First-principles data

With GLLB-SC, we obtain for the (100) surface of monoclinic GaInO$_{3}$ (#12) (19.4 Å slab) a calculated direct band gap of 3.663 eV. Measurements on bulk GaInO3 (β-Ga2O3 type, C2/m) find a band gap of 3.3 eV (approximate).

Calculations on stishovite (SiO$_{2}$) with DFT-HSE06 yield a calculated direct band gap of 6.896 eV. In experiments on SiO2 (P42/mnm), the optical gap is 8.75 eV (single crystal, 290 K, optical absorption threshold).

With HSE03, we obtain for α-AlF3 (R-3c) a calculated direct band gap of 9.894 eV. Experiment gives AlF3 (R-3c) a band gap of 11.0 eV (approximate value).

With HSE06@PBE, we obtain for a two-dimensional crystal of MoWTe$_{4}$ (#8) (2 layers thick) a calculated direct band gap of 1.533 eV.

With DFT-HSE06, we obtain for the (110) surface of tiemannite (HgSe) (17.4 Å slab) a calculated direct band gap of 0.700 eV. Experimentally, bulk HgSe (F-43m) has a band gap of 0.0 eV (zero-gap material).

With HSE06@PBE, we obtain for the (010) surface of Li4Cl3Br (C2/m) (9.1 Å film) a calculated direct band gap of 5.879 eV.

Calculations on SnS2 (I-42d) with rVV10 yield a calculated direct band gap of 1.759 eV. In the lab, SnS2 (CdI2 type, P-3m1) shows a smallest direct gap of 2.88 eV (single crystal, forbidden direct transitions, optical absorption).

With DFT (LDA), we obtain for rocksalt KCl a calculated direct band gap of 5.218 eV. In the lab, it shows a band gap of 8.5 eV (rock-salt, approximate).

Calculations on the (001) surface of WSBr (#216) (10.1 Å slab) with HSE06@PBE yield a calculated direct band gap of 1.511 eV.

Calculations on a two-dimensional crystal of NbS$_{2}$Cl$_{2}$ (#12) (2 layers thick) with PBE0@PBE yield a calculated direct band gap of 3.127 eV.

Calculations on the (010) surface of YIn2N3 (Immm) (7.2 Å film) with DFT-PBEsol yield a calculated direct band gap of 0.412 eV.

Calculations on C$_{2}$Si (#156) with HSE03 yield a calculated direct band gap of 3.737 eV.

Calculations on KNaH2 (P4/mmm) with DFT (LDA) yield a calculated direct band gap of 2.382 eV.

With HSE06@PBE, we obtain for the (001) surface of rocksalt PbTe (#225) (16.1 Å slab) a calculated direct band gap of 1.100 eV. In experiments on bulk PbTe (rocksalt, Fm-3m), the smallest direct gap is 0.32 eV (300 K).

With DFT-PBEsol, we obtain for pseudobrookite-type Ti$_{2}$MgO$_{5}$ a calculated direct band gap of 2.865 eV. In the lab, Ti2MgO5 (Cmcm) shows a band gap of 3.6 eV (298 K).

Calculations on the (11$\bar{2}$0) surface of WZ AlAs (4.0 Å slab) with HSE06@PBE yield a calculated direct band gap of 2.839 eV. In experiments on bulk AlAs (zinc blende, F-43m), the smallest direct gap is 3.03 eV (300 K).